DFT (PBE) run on ZrC (Fm-3m), at the lattice parameters of TiC finished: DOS near EF (about ±0.2 eV) = 0.125 states/eV per atom
DFT (PBEsol) run on InCuNiSn (F-43m), on the lattice of AuCuNiSn finished: magnetization M = 0.00 Bohr magnetons per atom
DFT-LDA run on Ga2NCl (Pmn21) finished: formation energy = -0.72 eV atom⁻¹
PBE+D3(BJ) run on W2Mo2STe7, nanosheet, +2.25% in-plane biaxial strain finished: average nearest-neighbor distance ⟨dNN⟩ = 2.668 Å, vertical distance between the top and bottom atoms = 10.44 Å, smallest first-neighbour distance of sulfur = 2.389 Å, longest S bond length in the first coordination shell = 2.410 Å
DFT (PBE) run on SrHfTa2O8 (Cm), under biaxial strain of +1.5% in the (001) plane finished: me* = 1.20 m0
PET-OMAD-S (machine-learned potential) run on PtZnGe2 (P-3m1) finished: K0 = 85 GPa
DFT (PBEsol) run on Hf5TiN6 (P4/mmm), -1% uniaxial strain along [100] finished: volume per atom = 11.0 Å^3/atom
RPBE+D3 run on AlBNP (P-6m2), +3% axial strain in the [11-20] direction finished: volume per atom = 14.8 Å^3/atom
r2SCAN meta-GGA run on spinel Si3N4, under biaxial strain of -1.5% in the (001) plane finished: theoretical band gap = 3.97 eV [experiment: unstrained Si3N4 (cubic spinel, Fd-3m): band gap = 4.8 eV (powder, soft X-ray absorption and emission spectroscopy)]
DFT (PBEsol) run on MgAl2H8, nanosheet, +1% in-plane biaxial strain finished: theoretical smallest direct gap = 4.503 eV
rev-vdW-DF2 run on SnGe3Se4 (Pm) finished: me* = 0.23 m0
optB88-vdW run on Ru2NiSi6 (Immm) finished: theoretical band gap = 0.00 eV